With HSE06, we obtain for a (100) film of Ni3Ge (about 9 Å thick, with Pd for the outermost Ni) an E_vac − EF of 4.83 eV.
With PBEsol, we obtain for a neutral Ti-site vacancy (VTi) (site 4 of 4) in Ti4CuAl5 (P3m1) (40-atom host supercell) a density of electronic states g(E) within roughly 0.4 eV on either side of the Fermi level of 0.762 states/eV per atom.
Calculations on a neutral Zr vacancy (6-fold site) in Zr2Mo2C3 (R3m) (28-atom cell, from the pure elements) with r²SCAN+D3(BJ)-ATM yield an E_form of 4.74 eV.
With HSE06, we obtain for α-triphosphorus pentanitride (C2/c) a length of lattice vector a of 8.123 angstrom, a cell parameter along the b axis of 5.864 angstrom, a unit-cell edge length c of 9.171 angstrom and an interaxial angle β in the conventional cell of 115.7 degrees.
With r²SCAN+D3(BJ)-ATM, we obtain for a neutral Cu antisite on the Sc site (CuSc) (site 1 of 4) in Sc8PdCu2 (C2/m) (33-atom host supercell) a density of electronic states g(E) within roughly 0.4 eV on either side of the Fermi level of 0.813 states/eV per atom.
With HSE06, we obtain for the (100) surface plane of In3P2As (Pmn21) (6.3 Å slab) a surface formation energy of 0.67 J/m².
With PBEsol, we obtain for the (010) surface of RhPtGe2 (Pmn21) (11.1 Å film) a density of electronic states g(E) within roughly 0.2 eV on either side of the Fermi level of 0.545 states/eV per atom.
With PBEsol, we obtain for YSc2N3 (Cmcm) an average electron effective mass of 0.34 m₀.
Calculations on the (100) surface plane of MgZn2S3 (Cmc21) (5.8 Å slab) with LAK yield a CBM depth below vacuum of 3.19 eV.
With PET-OMat-S (machine-learned potential), we obtain for NbNi2Al3 (P4/mmm) a formation energy from the elements of -0.56 eV/atom.
Calculations on CaTl3 (Pm-3m) with MACE-MPA-0 (machine-learned potential) yield a mean atomic volume of 29.0 Å^3/atom. As measured, it has a volume of 27.54 Å³/atom (diffraction).
Calculations on Hg2Ge2P3As (C2) with HSE06 yield an average electron effective mass of 0.04 m₀.